{"formula": "tetragonal SrTiO3", "sg": "I4/mcm", "xc": "DFT (PBEsol)", "ΔE relative to P4/mbm [meV per atom]": -1.53}
{"formula": "KLaTi2O6", "sg": "Amm2", "xc": "DFT (r2SCAN)", "average volume per atom [Å³/atom]": 11.9}
{"formula": "copper scandium oxide", "sg": "R-3m", "case": "on the lattice of CuInO2", "xc": "hybrid DFT (HSE06)", "computed energy band gap [eV]": 3.73, "lab value": "unstrained CuScO2 (3-layer polytype, R-3m): optical gap = 3.88 eV (powder, UV-vis absorption spectra)"}
{"formula": "BiSbSe3", "case": "two-dimensional crystal", "xc": "MACE-MPA-0 (machine-learned potential)", "average in-plane Young's modulus of the sheet [N/m]": 45.05}
{"formula": "Hf2ZrVSi4", "sg": "Pmm2", "xc": "RPBE", "DOS within ~0.2 eV of EF [states/eV per atom]": 0.509}
{"formula": "Ge2Si3", "sg": "R3m", "case": "+2% biaxial strain in the (0001) plane", "xc": "GFN1-xTB (tight binding)", "hole eff. mass (directional harmonic avg.) [mₑ]": 0.281, "ΔE vs. the undeformed cell [meV per atom]": 8.814, "mean in-plane stress (negative in compression) [GPa]": 2.972}
{"formula": "Sc6BSnSi", "sg": "P-6", "xc": "PET-OMat-S (machine-learned potential)", "average volume per atom [Å³/atom]": 20.1}
{"formula": "Ga2NP", "sg": "P-6m2", "xc": "PBE+D3(BJ)", "remark": "doubtful", "DOS within ~0.2 eV of EF [states/eV per atom]": 0.064}
{"formula": "InVN2Cl2", "sg": "Cm", "case": "-3% biaxial strain in the (100) plane", "xc": "PBE+rVV10L", "computed min. direct gap [eV]": 1.382}
{"formula": "α-SnO", "sg": "P4/nmm", "case": "+2% biaxial strain in the (001) plane", "xc": "PBE+D3(BJ)", "ΔE vs. the undeformed cell [meV per atom]": 6.455, "mean in-plane stress (negative in compression) [GPa]": 3.084}
{"formula": "CoPd2Au2Cu", "sg": "Pm", "xc": "EAM (force field)", "average volume per atom [Å³/atom]": 14.6}
{"formula": "In5GaPAs5", "sg": "P3m1", "xc": "DFT (PBEsol)", "formation energy from the elements [eV per atom]": -0.19}